{"formula": "Na2InGaH4", "sg": "Amm2", "case": "ε_[001] = +0.8%, uniaxial", "xc": "HSE06", "remark": "without LO-TO splitting", "top zone-centre optical mode [cm⁻¹]": 1645}
{"formula": "B2CSe", "sg": "I-42d", "xc": "r2SCAN", "remark": "without LO-TO splitting", "top zone-centre optical mode [cm⁻¹]": 966}
{"formula": "hexagonal WSi2", "sg": "P6_222", "case": "ε_[1-100] = +1%, uniaxial", "xc": "MACE-MPA-0 (machine-learned potential)", "remark": "without LO-TO splitting", "top zone-centre optical mode [cm⁻¹]": 432, "experimental value": "WSi2 (I4/mmm): highest zone-centre phonon 450 cm⁻¹ (film, Raman scattering)"}
{"formula": "MnAlSn", "sg": "I4mm", "xc": "PBEsol", "remark": "without LO-TO splitting", "top zone-centre optical mode [cm⁻¹]": 368}
{"formula": "Fe2CrCSn", "sg": "P4/mmm", "case": "ε_[001] = +3%, uniaxial", "xc": "HSE06", "remark": "doubtful; without LO-TO splitting", "top zone-centre optical mode [cm⁻¹]": 596}
{"formula": "AlGaTe3", "sg": "Cc", "xc": "HSE12s", "remark": "without LO-TO splitting", "top zone-centre optical mode [cm⁻¹]": 346}
{"formula": "Ga3AlP2Sb2", "sg": "Cmm2", "case": "ε_[001] = +4.5%, uniaxial", "xc": "B3LYP", "remark": "without LO-TO splitting", "top zone-centre optical mode [cm⁻¹]": 360}
{"formula": "V2S5", "sg": "P2_1/m", "case": "+1% biaxial strain in (001), no Poisson relaxation", "xc": "r2SCAN+D3(BJ)", "remark": "without LO-TO splitting", "top zone-centre optical mode [cm⁻¹]": 560}
{"formula": "VWRhPt", "sg": "Pmmm", "case": "[100], [001] shear strain component = +4.5%", "xc": "PET-OMat-S (machine-learned potential)", "remark": "without LO-TO splitting", "top zone-centre optical mode [cm⁻¹]": 242}
{"formula": "NaYIn2Cl6", "sg": "R3", "xc": "PET-MAD-S 1.6 (machine-learned potential)", "remark": "without LO-TO splitting", "top zone-centre optical mode [cm⁻¹]": 274}
{"formula": "Nb2W2VC5", "sg": "P3m1", "xc": "PBEsol", "remark": "without LO-TO splitting", "top zone-centre optical mode [cm⁻¹]": 732}
{"formula": "SrCu2O2", "sg": "I4_1/amd", "case": "ε_[001] = +2%, uniaxial", "xc": "r2SCAN", "remark": "without LO-TO splitting", "top zone-centre optical mode [cm⁻¹]": 593}
{"formula": "NbSiP", "sg": "P4/nmm", "case": "[001], [110] shear strain component = +3%", "xc": "r2SCAN", "remark": "without LO-TO splitting", "top zone-centre optical mode [cm⁻¹]": 458}
{"formula": "ZrIn3", "sg": "I4/mmm", "case": "-1.2% biaxial strain in the (001) plane", "xc": "PBEsol", "remark": "without LO-TO splitting", "top zone-centre optical mode [cm⁻¹]": 197}
{"formula": "Ir2RhPt", "sg": "Pmm2", "xc": "PBEsol", "remark": "without LO-TO splitting", "top zone-centre optical mode [cm⁻¹]": 220}
{"formula": "Bi2WO6", "sg": "Aea2", "case": "at p = 2 GPa", "xc": "r2SCAN", "remark": "without LO-TO splitting", "top zone-centre optical mode [cm⁻¹]": 1005, "experimental value": "Bi2WO6 (orthorhombic Aurivillius, Pca21) at ambient pressure: highest zone-centre phonon 816 cm⁻¹ (powder, 300 K, Raman)"}
{"formula": "Rb2TeCl4I2", "sg": "I4/m", "xc": "PBEsol", "remark": "without LO-TO splitting", "top zone-centre optical mode [cm⁻¹]": 258}
{"formula": "CsRb2K2H5", "sg": "C2/m", "xc": "PBEsol", "remark": "without LO-TO splitting", "top zone-centre optical mode [cm⁻¹]": 720}
{"formula": "BiSbTe5", "sg": "Cm", "case": "ε_[010] = -2%, uniaxial", "xc": "PET-MAD-S 1.6+D3(BJ) (machine-learned potential)", "remark": "without LO-TO splitting", "top zone-centre optical mode [cm⁻¹]": 184}
{"formula": "ZnInGaS4", "sg": "I-4", "xc": "r2SCAN+D4", "remark": "without LO-TO splitting", "top zone-centre optical mode [cm⁻¹]": 368}
{"formula": "Mg3Pt2Cu", "sg": "Cmmm", "xc": "HSE06", "remark": "without LO-TO splitting", "top zone-centre optical mode [cm⁻¹]": 315}
{"formula": "Ba2CuAuO4", "sg": "C2/m", "xc": "CAM-B3LYP", "remark": "without LO-TO splitting", "top zone-centre optical mode [cm⁻¹]": 663}
{"formula": "Hf3Pt2", "sg": "P-3m1", "xc": "PET-MAD-S 1.6 (machine-learned potential)", "remark": "without LO-TO splitting", "top zone-centre optical mode [cm⁻¹]": 146}
{"formula": "SiGe4C", "sg": "P3m1", "xc": "r2SCAN", "remark": "without LO-TO splitting", "top zone-centre optical mode [cm⁻¹]": 646}